Formula  Symmetry  Case  Method  Remark  Result  measured
Al1 Ga1 In1 P3  #8  -  GGA-PBEsol  -  hole conductivity effective mass (directional harmonic mean) 0.243 m_0  -
Ba3 O9 Sn1 Ti2  #65  -2.4% uniaxial strain along [100]  r2SCAN+D3(BJ)-ATM  doubtful  hole conductivity effective mass (directional harmonic mean) 1.112 m_0  -
Al1 La3 O6  #6  -  GGA-PBEsol  doubtful: it relaxed to a cell whose proportions differ from the given one's by over 8%  hole conductivity effective mass (directional harmonic mean) 2.482 m_0  -
Hf1 O8 Zr3  #166  -  r²SCAN  -  hole conductivity effective mass (directional harmonic mean) 0.712 m_0  -
Al5 As4 P1  #160  -  RPBE  -  hole conductivity effective mass (directional harmonic mean) 0.288 m_0  -
K4 S4 Sn1  #215  -0.75% biaxial strain in the (001) plane  PBEsol+D3(BJ)  doubtful  hole conductivity effective mass (directional harmonic mean) 3.239 m_0  -
GaInBN3  P3m1  -  optB88-vdW  -  hole conductivity effective mass (directional harmonic mean) 0.383 m_0  -
Cd1 Mg4 S3 Se2  #160  -  GGA-PBEsol  -  hole conductivity effective mass (directional harmonic mean) 0.574 m_0  -
Ga6Al2P7As  P3m1  +1.5% biaxial strain in the (0001) plane  r²SCAN  -  hole conductivity effective mass (directional harmonic mean) 0.331 m_0; E_strained − E_unstrained 5.674 meV/atom; average in-plane stress (tensile positive) 2.933 GPa  -
cadmium gallium sulfide  #227  -  GGA-PBEsol  -  hole conductivity effective mass (directional harmonic mean) 0.672 m_0  CdGa2S4 (I-4): hole mass 0.59 m_e (single crystal, 10 K, analysis of measured exciton spectra)
lithium indium ditelluride  #160  -  r²SCAN  -  hole conductivity effective mass (directional harmonic mean) 0.417 m_0  -
BST 50/50  #225  +3% uniaxial strain along [111]  GGA-PBEsol  doubtful  hole conductivity effective mass (directional harmonic mean) 1.143 m_0  -
Zn6S5Se  P3m1  -  PBE+rVV10L  -  hole conductivity effective mass (directional harmonic mean) 0.413 m_0  -
HfZrSnGeO8  Pm  -1% uniaxial strain along [001]  GGA-PBEsol  -  hole conductivity effective mass (directional harmonic mean) 1.738 m_0; E_strained − E_unstrained 0.558 meV/atom; longitudinal stress in uniaxial tension (+) or compression (−) -1.345 GPa  -
WMoSe2Te2  P-6m2  -2.4% biaxial strain in the (0001) plane  LDA  -  hole conductivity effective mass (directional harmonic mean) 0.476 m_0; E_strained − E_unstrained 17.38 meV/atom; average in-plane stress (tensile positive) -5.435 GPa  -
InGa4N5  I-4  -  r²SCAN  -  hole conductivity effective mass (directional harmonic mean) 0.318 m_0  -
chromium(VI) oxide  #40  -  LDA  doubtful  hole conductivity effective mass (directional harmonic mean) 2.440 m_0  -
Br6 K2 Pb1 Sn1  #123  at 2 GPa  PBE+D3  -  hole conductivity effective mass (directional harmonic mean) 0.048 m_0  -
WO3  Pm-3m  -  GGA-PBE  doubtful  hole conductivity effective mass (directional harmonic mean) 1.735 m_0  -
vaterite calcium carbonate (Ama2 model)  -  -  GGA-PBE  doubtful  hole conductivity effective mass (directional harmonic mean) 2.918 m_0  -
MgZnCl4  C2/m  -1.6% biaxial strain in the (100) plane  PBE+D3(BJ)  doubtful  hole conductivity effective mass (directional harmonic mean) 1.320 m_0  -
O8 Si3 Sn1  #160  -  GGA-PBE  doubtful  hole conductivity effective mass (directional harmonic mean) 2.212 m_0  -
Mg2ZnCdO4  P-4m2  +2% uniaxial strain along [110]  RPBE  doubtful  hole conductivity effective mass (directional harmonic mean) 0.718 m_0  -
Hf4Zr2SiGeO16  P-4m2  -  GGA-PBEsol  -  hole conductivity effective mass (directional harmonic mean) 2.909 m_0  -
BiIn3O6  R3  +1% biaxial strain in the (0001) plane  LDA  -  hole conductivity effective mass (directional harmonic mean) 2.220 m_0; E_strained − E_unstrained 2.233 meV/atom; average in-plane stress (tensile positive) 2.738 GPa  -
Cl2 In1 Te2 Y1  -  sheet, +2.4% biaxial strain in its plane  GGA-PBEsol  -  hole conductivity effective mass (directional harmonic mean) 0.747 m_0  -
S1 Se5 Sn3  -  sheet, +1% biaxial strain in its plane  revPBE  -  hole conductivity effective mass (directional harmonic mean) 0.393 m_0  -
SnBi2Te4  R-3m  -  rev-vdW-DF2  -  hole conductivity effective mass (directional harmonic mean) 0.086 m_0  -
O5 Ta1 V1  #11  +1% uniaxial strain along [100], other dimensions held  GGA-PBE  -  hole conductivity effective mass (directional harmonic mean) 2.485 m_0  -
F2 O1 Sn2  #12  -  r²SCAN  doubtful  hole conductivity effective mass (directional harmonic mean) 0.742 m_0  -
cubic perovskite yttrium monoaluminate  -  at 5 GPa  GGA-PBEsol  -  hole conductivity effective mass (directional harmonic mean) 0.726 m_0  -
Nowotny–Juza lithium zinc phosphide  -  -1% biaxial strain in the (001) plane  GGA-PBE  -  hole conductivity effective mass (directional harmonic mean) 0.223 m_0  -